Calculated properties

Compound & Space group & experimental value & Theory & Remark & Result \\
\hline
CsTl$_2$F$_3$ & P2$_1$/m & - & HSE & - & computed smallest direct band-gap energy E$_g$,dir 4.06 eV \\
TmCuTe$_2$ & P3m1 & - & HSE & 4f levels left out & computed smallest direct band-gap energy E$_g$,dir 2.14 eV \\
LiCe3N3Te2 & R3m & - & HSE & - & computed smallest direct band-gap energy E$_g$,dir 1.01 eV \\
LiAsF$_6$ & R-3 & - & HSE & - & computed smallest direct band-gap energy E$_g$,dir 8.46 eV \\
NaBiTeO$_6$ & P312 & - & HSE & - & computed smallest direct band-gap energy E$_g$,dir 3.18 eV \\
InOF & Pbcm & - & HSE & - & computed smallest direct band-gap energy E$_g$,dir 2.82 eV \\
chalcopyrite CuGaTe$_2$ & - & band gap = 1.24 eV (chalcopyrite, direct) & HSE & - & computed smallest direct band-gap energy E$_g$,dir 1.39 eV \\
Ag$_2$Pt$_2$O$_3$ & I4$_1$/amd & - & HSE & - & computed smallest direct band-gap energy E$_g$,dir 1.46 eV \\
ScAl3O6 & R3 & - & HSE & - & computed smallest direct band-gap energy E$_g$,dir 7.22 eV \\
Pr$_4$Zn$_2$P$_2$O$_5$ & R-3m & - & HSE & 4f levels left out & computed smallest direct band-gap energy E$_g$,dir 2.14 eV \\
K2HfTeO6 & Fm-3m & - & HSE & - & computed smallest direct band-gap energy E$_g$,dir 4.49 eV \\
ThSnSe$_3$ & Pnma & - & r2SCAN+rVV10 & - & computed smallest direct band-gap energy E$_g$,dir 1.85 eV \\
Rb2GeS3 & C2/m & - & HSE & - & computed smallest direct band-gap energy E$_g$,dir 3.48 eV \\
ZrClF & R-3m & - & HSE06+D3 & - & computed smallest direct band-gap energy E$_g$,dir 2.42 eV; volumetric mass density 4.88 g cm⁻³; formation energy with respect to competing phases 193 meV/atom \\
BaAg$_4$S$_3$ & R-3m & - & HSE & - & computed smallest direct band-gap energy E$_g$,dir 0.74 eV \\
Ba$_3$Sm$_4$O$_9$ & R3 & - & r²SCAN & 4f levels left out & computed smallest direct band-gap energy E$_g$,dir 3.67 eV \\
Sr4NTe2F & P4mm & - & HSE & - & computed smallest direct band-gap energy E$_g$,dir 1.49 eV \\
Li$_2$GeO$_3$ & C2/m & Li2GeO3 (Cmc21): optical gap = 6.0 eV & HSE & - & computed smallest direct band-gap energy E$_g$,dir 6.62 eV \\
BeAu$_2$I$_4$ & I4$_1$/a & - & HSE & - & computed smallest direct band-gap energy E$_g$,dir 2.78 eV \\
KB$_4$O$_6$Br & P3 & - & r²SCAN & - & computed smallest direct band-gap energy E$_g$,dir 4.88 eV \\
NaGe$_2$N$_3$ & Cc & - & HSE & - & computed smallest direct band-gap energy E$_g$,dir 3.03 eV \\
Cs$_3$IrF$_6$ & P-1 & - & HSE & - & computed smallest direct band-gap energy E$_g$,dir 4.38 eV \\
LuOF & R-3m & - & HSE & - & computed smallest direct band-gap energy E$_g$,dir 6.60 eV \\
LiCl & P4/nmm & LiCl (Fm-3m): band gap = 9.5 eV (approximate, exciton absorption not clearly separated, optical absorption) & optB86b-vdW & - & computed smallest direct band-gap energy E$_g$,dir 5.72 eV \\